First-principles data

HSE06 run on EuBrI (Pnma) finished: calculated widest gap near the Fermi level = 2.707 eV, calculated gap between filled and empty levels = 2.707 eV, largest spin moment on one atom = 6.737 μB
HSE06 run on monoclinic lithium hydrogen selenide (No. 9) finished: calculated widest gap near the Fermi level = 3.814 eV, calculated gap between filled and empty levels = 3.814 eV
HSE06 run on epsilon-indium sulfide, Te_{In}, substituted fraction x = 1/16 finished: calculated widest gap near the Fermi level = 1.373 eV, calculated gap between filled and empty levels = 0.000 eV [measured: undoped In2S3 (I41/amd): band gap = 2.1 eV]
r²SCAN+rVV10 run on triclinic HfS3SeSn (No. 2), N_{S} (site 1 of 3), substituted fraction x = 1/12 finished: calculated widest gap near the Fermi level = 0.213 eV, calculated gap between filled and empty levels = 0.213 eV
HSE06 run on trigonal Bi4GeTe7 (No. 164), Li_{Bi} (site 2 of 2), with 25% lithium finished: calculated widest gap near the Fermi level = 0.331 eV, calculated gap between filled and empty levels = 0.000 eV [measured: undoped Bi4GeTe7 (layered, alternating Bi2Te3 quintuple and GeBi2Te4 septuple layers, PbBi4Te7 type, P-3m1): band gap = 0.17 eV (single crystal, 23 K, ARPES)]
r2SCAN run on Bi4Se3O4 (Amm2), Sn substituting for Bi (site 1 of 3), 25% Sn finished: calculated widest gap near the Fermi level = 0.706 eV, calculated gap between filled and empty levels = 0.000 eV
HSE06 run on orthorhombic AsIn6P5 (No. 25) finished: calculated widest gap near the Fermi level = 1.181 eV, calculated gap between filled and empty levels = 1.181 eV
HSE06 run on BaSb2P (C2/m), Rb substituting for Ba, 1 in 8 finished: calculated widest gap near the Fermi level = 0.298 eV, calculated gap between filled and empty levels = 0.000 eV
HSE06 run on monoclinic BaO3Sn2 (No. 15), As_{O} (site 2 of 2), substituted fraction x = 1/18 finished: calculated widest gap near the Fermi level = 0.743 eV, calculated gap between filled and empty levels = 0.380 eV, net spin moment of the cell = 1 μB, largest spin moment on one atom = 0.238 μB
HSE06 run on In2Si2O7 (C2/m), Co substituting for Si, 1 in 8 finished: calculated widest gap near the Fermi level = 2.821 eV, calculated gap between filled and empty levels = 2.821 eV, net spin moment of the cell = 5 μB, largest spin moment on one atom = 3.259 μB
PBEsol run on Al4As3Sb (Cm), S substituting for As (site 4 of 4), 4.17% S finished: calculated widest gap near the Fermi level = 0.942 eV, calculated gap between filled and empty levels = 0.000 eV
HSE06 run on rhombohedral F3HgNa (No. 161), Na_{Hg} (q = 0), simulation box of 40 atoms finished: calculated widest gap near the Fermi level = 3.301 eV, calculated gap between filled and empty levels = 0.000 eV, net spin moment of the cell = 1 μB, largest spin moment on one atom = 0.079 μB
HSE06 run on hexagonal MgMoN2 (No. 194), Hf_{Mo}, with 5.56% hafnium finished: calculated widest gap near the Fermi level = 0.741 eV, calculated gap between filled and empty levels = 0.000 eV
HSE06 run on MgCd3Zn2O6 (R3), Al substituting for Mg, 1 in 4 finished: calculated widest gap near the Fermi level = 1.615 eV, calculated gap between filled and empty levels = 0.000 eV
GW (G0W0@r²SCAN) run on chalcopyrite magnesium silicon phosphide, Ti_{Si}, substituted fraction x = 1/8 finished: calculated widest gap near the Fermi level = 2.232 eV, calculated gap between filled and empty levels = 2.232 eV [measured: undoped MgSiP2 (chalcopyrite, I-42d): band gap = 2.34 eV (UV-vis-NIR transmittance)]
HSE06 run on Ge2PtSe2Te2, Sb_{Ge} in a sheet, substituted fraction x = 1/10 finished: calculated widest gap near the Fermi level = 0.963 eV, calculated gap between filled and empty levels = 0.000 eV
DD-RSH-CAM run on monoclinic K2Li2Te4Zr (No. 5), Hf_{Zr}, substituted fraction x = 1/4 finished: calculated widest gap near the Fermi level = 2.995 eV, calculated gap between filled and empty levels = 2.995 eV
r²SCAN+rVV10 run on monoclinic Nb2O8TiZn (No. 3), Ti_{i} (q = 0), simulation box of 24 atoms finished: calculated widest gap near the Fermi level = 2.692 eV, calculated gap between filled and empty levels = 0.000 eV
HSE06 run on α-bismuth selenide, substitutional vanadium on the Bi site, substituted fraction x = 1/14 (remark: doubtful) finished: calculated widest gap near the Fermi level = 1.080 eV, calculated gap between filled and empty levels = 1.080 eV [measured: undoped Bi2Se3 (tetradymite type, R-3m): band gap = 0.28 eV]
r²SCAN+rVV10 run on orthorhombic ordered Si0.5Ge0.5 (No. 51), Sn_{Si} (site 3 of 3), substituted fraction x = 1/24 finished: calculated widest gap near the Fermi level = 0.545 eV, calculated gap between filled and empty levels = 0.545 eV [measured: Si0.5Ge0.5 (alloy, amorphous): optical gap = 1.45 eV (film, hydrogenated a-Si,Ge:H, about 50 at.% Ge, glow discharge, Tauc plot)]
HSE06+D3(BJ) run on orthorhombic ReS8VW2 (No. 25) finished: calculated widest gap near the Fermi level = 0.991 eV, calculated gap between filled and empty levels = 0.991 eV
HSE06 run on orthorhombic AgSSeY (No. 35), S_{Se} (q = 0), simulation box of 32 atoms finished: calculated widest gap near the Fermi level = 1.914 eV, calculated gap between filled and empty levels = 1.914 eV
HSE06 run on monoclinic ordered Sr0.25Ca0.75HfO3 (No. 6), P_{O} (site 4 of 8), substituted fraction x = 1/24 finished: calculated widest gap near the Fermi level = 2.418 eV, calculated gap between filled and empty levels = 1.731 eV, net spin moment of the cell = 1 μB, largest spin moment on one atom = 0.489 μB
rMGGAC run on MgAl2O4 spinel (Fd-3m) finished: calculated widest gap near the Fermi level = 6.553 eV, calculated gap between filled and empty levels = 6.553 eV